Simulation summary

DFT-r2SCAN run on dihafnium silicide (I4/mcm), under biaxial strain of +1.2% in the (001) plane finished: unit cell dimension a = 6.638 Å, c = 5.138 Å, calculated density = 11.30 g/cm³, average nearest-neighbor distance = 2.734 Å, min. Hf–1NN distance = 2.816 Å, longest Hf bond length in the first coordination shell = 3.544 Å; vs experiment: unstrained Hf2Si (I4/mcm): a = 6.553, c = 5.186 Å (polycrystal, X-ray powder diffraction), density 11.685 g/cm³ (X-ray)
DFT-HSE06 run on tetragonal molybdenum monoboride, +2.25% shear deformation between [110] and [001] finished: density of states within about 0.2 eV of the Fermi energy = 0.260 states/eV per atom, strain energy Es = 3.849 meV per atom, shear component of the stress tensor = 5.431 GPa
HISS run on SrYB2O6 (R-3) (remark: doubtful: the average over energy may be far from the value at the Fermi level itself, and can even change the other way) finished: density of states within about 0.2 eV of the Fermi energy = 0.698 states/eV per atom
SOGGA run on CdHg4Se3Te2 (Imm2) finished: calculated band gap = 0.00 eV
WC run on tetragonal monostrontium ruthenate (I4/mcm), under biaxial strain of +0.5% in the (110) plane finished: net spin moment = 0.32 μB per atom; vs experiment: unstrained SrRuO3 (perovskite): saturation moment per atom 0.32 μB (approximate, ground state)
DFT-PBEsol run on Pd9InSb2 (P-3m1) finished: density of states within about 0.4 eV of the Fermi energy = 0.379 states/eV per atom
DFT-PBEsol run on InScO2 (R-3m) finished: B0 = 122 GPa
DFT-r2SCAN run on InAl4Sb5 (Imm2), under biaxial strain of -1.5% in the (001) plane (remark: without LO-TO splitting) finished: highest optical phonon frequency at Γ = 330 cm^-1